In the lab, GaDy4SbS9 (Aea2) shows a = 13.476, b = 13.81, c = 14.011 Å (293 K, diffraction, on the paper's own axes). Within optB88-vdW, GaDy<sub>4</sub>SbS<sub>9</sub> (No. 41) is found to have a lattice constant a of 13.524 Å, a lattice constant b of 13.845 Å and a lattice constant c of 14.067 Å.

Experiment gives BaCuSeF (P4/nmm) a = 4.239, c = 9.122 Å. BaCuSeF (P4/nmm) was studied in B3LYP, where its lattice constant a equals 4.310 Å and its lattice constant c equals 9.378 Å.

Measurements on Ba3P3O10Cl (Pca21) find a = 14.277, b = 5.597, c = 14.159 Å (293 K, diffraction, on the paper's own axes). Within revPBE+D3, Ba3P3O10Cl (Pca21) is found to have a lattice constant a of 14.264 Å, a lattice constant b of 5.623 Å and a lattice constant c of 14.257 Å.

When Ir2La (Fd-3m) is measured, a = 7.688 Å (C15 Cu2Mg type). C15 Ir<sub>2</sub>La was studied in r²SCAN, where its lattice constant a equals 7.699 Å.

GdNO<sub>5</sub>H<sub>2</sub> (No. 4) was studied in vdW-DF3-opt2, where its lattice constant a equals 6.292 Å, its lattice constant b equals 3.718 Å, its lattice constant c equals 7.695 Å and its cell angle β equals 96.67 degrees.

As measured, Ag2SO4 (Fddd) has a = 5.82 Å (oF56, on the paper's own axes). Within optB88-vdW, thenardite-type disilver sulfate is found to have a lattice constant a of 5.588 Å, a lattice constant b of 11.135 Å and a lattice constant c of 12.561 Å.

In the lab, RbMnF3 (Pm-3m) shows a = 4.25 Å (cubic, X-ray diffraction). perovskite rubidium trifluoromanganate (No. 221) was studied in PBE0, where its lattice constant a equals 4.256 Å.

In experiments on Mg2Si (Fm-3m), a = 6.338 Å. dimagnesium silicide (No. 225) was studied in r²SCAN0, where its lattice constant a equals 6.324 Å.

Experiment gives CuAlS2 (I-42d) a = 5.333, c = 10.435 Å (chalcopyrite, single crystal, X-ray powder diffraction). Within LDA, chalcopyrite copper aluminium disulphide is found to have a lattice constant a of 5.202 Å and a lattice constant c of 10.381 Å.

Experimentally, AlSb (F-43m) has a = 6.13 Å (single crystal, 300 K). AlSb (F-43m) was studied in revPBE, where its lattice constant a equals 6.263 Å.

As measured, SrO (Fm-3m) has a = 5.16 Å (powder, X-ray diffraction). rock-salt SrO (Fm-3m) was studied in revTPSS, where its lattice constant a equals 5.169 Å.

Experiment gives Al20V2La (Fd-3m) a = 14.622 Å (CeCr2Al20-type cubic, powder, 300 K, X-ray diffraction). Within r²SCAN0, Al<sub>20</sub>V<sub>2</sub>La (No. 227) is found to have a lattice constant a of 14.440 Å.

As measured, ZrLa2S5 (Pnma) has a = 11.478, b = 8.201, c = 7.38 Å (100 K, diffraction, on the paper's own axes). ZrLa<sub>2</sub>S<sub>5</sub> (No. 62) was studied in GGA-PBE, where its lattice constant a equals 11.587 Å, its lattice constant b equals 8.224 Å and its lattice constant c equals 7.444 Å.

When BP (F-43m) is measured, a = 4.538 Å (zincblende, 298 K). Within r²SCAN, zinc-blende BP (F-43m) is found to have a lattice constant a of 4.536 Å.

When CdSiO3 (P21/c) is measured, a = 6.946, b = 7.256, c = 15.07 Å (on the paper's own axes). Within vdW-DF3-opt2, parawollastonite-type cadmium metasilicate is found to have a lattice constant a of 6.989 Å, a lattice constant b of 7.309 Å, a lattice constant c of 15.114 Å and a cell angle β of 94.71 degrees.

As measured, TiCoSn (F-43m) has a = 6.009 Å (diffraction). Within GGA-PBEsol, TiCoSn (F-43m) is found to have a lattice constant a of 5.872 Å.

As measured, Ga2S3 (Cc) has a = 11.121, b = 6.409, c = 7.012 Å (powder, synchrotron X-ray diffraction, on the paper's own axes). Within revPBE+D3, alpha′-digallium trisulfide (No. 9) is found to have a lattice constant a of 10.976 Å, a lattice constant b of 6.335 Å, a lattice constant c of 6.991 Å and a cell angle β of 120.98 degrees.

When RuGe (P213) is measured, a = 4.85 Å (cubic). Within r²SCAN-L, B20 RuGe (No. 198) is found to have a lattice constant a of 4.885 Å.

When CuH (P63mc) is measured, a = 2.899, c = 4.623 Å (wurtzite). Within PBE+D3, CuH (P63mc) is found to have a lattice constant a of 2.809 Å and a lattice constant c of 4.494 Å.

Experimentally, Cs2SnI6 (Fm-3m) has a = 11.628 Å (cubic vacancy-ordered perovskite, powder XRD). dicesium tin hexaiodide double perovskite was studied in AM05, where its lattice constant a equals 11.935 Å.

Experiment gives In5RhCe (P4/mmm) a = 4.652, c = 7.542 Å (x-ray diffraction). In<sub>5</sub>RhCe (No. 123) was studied in MS2, where its lattice constant a equals 4.646 Å and its lattice constant c equals 7.475 Å.

Within optB86b-vdW, CsCdInTe3 (C2/c) is found to have a lattice constant a of 12.595 Å, a lattice constant b of 12.594 Å, a lattice constant c of 24.599 Å and a cell angle β of 97.38 degrees.

Measurements on Mg (P63/mmc) find a = 3.209, c = 5.21 Å (298 K). Within r²SCAN+rVV10, hexagonal close-packed elemental magnesium is found to have a lattice constant a of 3.175 Å and a lattice constant c of 5.147 Å.

Experimentally, FeV2O4 (Fd-3m) has a = 8.46 Å (spinel, X-ray diffraction). Within optB88-vdW, FeV2O4 (Fd-3m) is found to have a lattice constant a of 8.388 Å.